{"formula": "PbMg", "case": "(100) film, about 11 Å thick (on the ordered crystal's own axes), with Zn for the outermost Mg", "xc": "LDA", "electron work function [eV]": 4.28}
{"formula": "IrWO₄", "sg": "P2₁/c, No. 14", "case": "(001) surface, 5.2 Å film", "xc": "r²SCAN", "electron work function [eV]": 5.96}
{"formula": "AsP", "case": "neutral V_P defect (site 2 of 3) in a sheet, 36-atom cell", "xc": "PBE", "electron work function [eV]": 4.63}
{"formula": "ZrGe", "case": "(10-10) film, about 10 Å thick, with Si for the outermost Ge", "xc": "rev-vdW-DF2", "electron work function [eV]": 4.60}
{"formula": "CdSnAs₂ (cadmium tin diarsenide)", "sg": "R3̄m, No. 166", "case": "(112̄0) surface, 6.0 Å film", "xc": "PBEsol", "electron work function [eV]": 4.52}
{"formula": "CdHf", "sg": "P4/nmm, No. 129", "case": "(110) surface, 8.6 Å film", "xc": "PBE", "electron work function [eV]": 3.69}
{"formula": "Ta₃Ge₄Si₂", "sg": "C2, No. 5", "case": "(001) surface, 13.4 Å film", "xc": "r²SCAN", "electron work function [eV]": 4.33}
{"formula": "FeB-type TiSi", "sg": "Pnma", "case": "(001) surface, 5.0 Å film", "xc": "PBE", "electron work function [eV]": 4.30}
{"formula": "AlW2", "sg": "Fmmm", "case": "(001) surface, 13.1 Å film", "xc": "PBE", "electron work function [eV]": 5.53}
{"formula": "GeBiSbSe4", "case": "Sn substituting for Sb in a sheet, 1 in 4", "xc": "LDA", "remark": "doubtful", "electron work function [eV]": 5.47}
{"formula": "face-centered cubic metallic rhodium", "case": "(110) surface, 5.3 Å film", "xc": "PBE", "electron work function [eV]": 4.74, "observed": "work function 4.8 eV ((110) face)"}
{"formula": "Si2CGe", "sg": "R3m", "case": "(11-20) surface, 6.9 Å film", "xc": "PBEsol", "electron work function [eV]": 4.51}
{"formula": "HfZrZn2", "sg": "P4mm", "case": "(110) surface, 8.7 Å film", "xc": "PBE", "electron work function [eV]": 3.81}
{"formula": "orthorhombic nickel monosilicide", "sg": "Pnma, No. 62", "case": "(001) surface, 5.6 Å film", "xc": "PBE", "electron work function [eV]": 4.29, "observed": "NiSi (Pnma): work function 4.7 eV"}
{"formula": "silver subfluoride (Ag₂F)", "case": "(112̄0) surface, 4.6 Å film", "xc": "PBE", "electron work function [eV]": 4.43}
{"formula": "Ti2Mo3", "sg": "C2/m", "case": "(100) surface, 12.7 Å film", "xc": "PBEsol", "electron work function [eV]": 3.51}
{"formula": "TaW", "sg": "Cmmm", "case": "(010) surface, 11.5 Å film", "xc": "r²SCAN", "electron work function [eV]": 4.87}
{"formula": "SnPdCuAg", "sg": "Pmn2₁, No. 31", "case": "(100) surface, 4.5 Å film", "xc": "PBE", "electron work function [eV]": 4.35}
{"formula": "C14 CrBe₂", "case": "(101̄0) surface, 7.3 Å film", "xc": "vdW-DF-cx", "remark": "doubtful", "electron work function [eV]": 4.65}
{"formula": "HfSiC₂", "sg": "P3m1, No. 156", "case": "(112̄0) surface, 5.0 Å film", "xc": "PBEsol", "electron work function [eV]": 3.76}
{"formula": "Zn3SiSe", "sg": "P3m1", "case": "sheet, 1 layer", "xc": "r2SCAN+rVV10", "remark": "doubtful", "electron work function [eV]": 4.65}
{"formula": "CoTiSi", "sg": "Pnma, No. 62", "case": "(001) surface, 13.8 Å film", "xc": "PBE", "electron work function [eV]": 3.73}
{"formula": "4H-elemental silver", "case": "(0001) surface, 11.7 Å film", "xc": "PW91", "electron work function [eV]": 4.36, "observed": "Ag (Fm-3m): work function 4.3 eV (approximate)"}
{"formula": "body-centered cubic wolfram", "case": "(111) surface, 10.9 Å film", "xc": "WC", "electron work function [eV]": 4.22, "observed": "work function 4.38 eV (single crystal, (111) face, Richardson plot slope, thermionic emission)"}